Simulation summary

When CSi₇ in No. 121 is calculated with DFT-PBEsol, the mass per unit volume is 2.537 g/cc, the avg. NN distance rNN is 2.090 angstrom, the lattice parameter a is 5.169 angstrom, the unit-cell parameter c is 10.22 angstrom and the C-site bond length averaged over the 4 nearest neighbours is 1.937 angstrom.
When AlFe₂B₂ MAB phase is calculated with AM05, the density of states within about 0.2 eV of the Fermi energy is 0.524 states/eV per atom, the spin polarization near the Fermi level is -12.48 % and the highest spin moment of any atom is 1.228 Bohr magnetons. In the lab, it shows an ordered moment of 1.3 μB (for Fe, at 8 K, by neutron diffraction, on a powder).
When ordered Cu₃P₁.₅As₀.₅ in No. 166 is calculated with PET-OMat-S (machine-learned potential), the enthalpy of formation is 0.1 eV per atom.
When blue gold (In₂Au) is calculated with DFT-PBEsol (remark: without LO-TO splitting), the highest phonon wavenumber at q = 0 (without LO–TO splitting) is 122 cm⁻¹.
We ran WC on GeSnC in No. 156 and found that its density of states within about 0.2 eV of the Fermi energy is 0.374 states/eV per atom.
We ran PET-MAD-S 1.6 (machine-learned potential) on Ga₂InYN₄ in No. 10 and found that its enthalpy of formation is -0.5 eV per atom.
We ran DFT-PBEsol on Nb₂TaC₃ in No. 71 (under +4.5% shear between [010] and [100]) and found that its density of states within about 0.2 eV of the Fermi energy is 0.338 states/eV per atom.
When CuBiSbCl in P3m1 (at 2 GPa) is calculated with DFT (LDA), the mean atomic volume is 27 A^3/atom.
When NiAs-type chromium monotelluride is calculated with DFT-PBE, the mean atomic volume is 23 A^3/atom. In experiments on it, the volume is 21.31 Å³/atom (diffraction).
When WVS4 in P-6m2 is calculated with DFT-r2SCAN, the total magnetic moment per atom is 0.2 μB/atom.
We ran DFT-PBE on BiPt₂ in No. 129 and found that its lattice parameter a is 4.016 angstrom, its unit-cell parameter c is 7.460 angstrom, its mass per unit volume is 16.54 g/cc, its avg. NN distance rNN is 2.830 angstrom, its distance from platinum to the closest atom in its first coordination shell is 2.791 angstrom and its first-shell Pt bond distance (max.) is 2.951 angstrom.
When silicon disulfide (SiS₂) in No. 14 is calculated with PBE+D3(BJ), the mean atomic volume is 22 A^3/atom. Experimentally, SiS2 (I-42d) has a volume of 21.34 Å³/atom (diffraction).
We ran vdW-DF-cx on a two-dimensional (2D) nanosheet of ordered ReS₁.₅Se₀.₅ (remark: doubtful) and found that its work function is 4.4 eV.
We ran DFT-PBE on MnCd₅S₅Se in No. 156 (at 0.5 gigapascals) (remark: doubtful: the gap is so narrow that the bands may be inverted) and found that its direction-averaged hole mass mh (harmonic mean) is 0.318 m₀.
We ran DFT-PBE on RuTiCa₂O₆ in No. 123 and found that its enthalpy of formation is -2.4 eV per atom.
When GaGe₂SbS₅ in No. 156 is calculated with DFT (LDA), the mean atomic volume is 19 A^3/atom.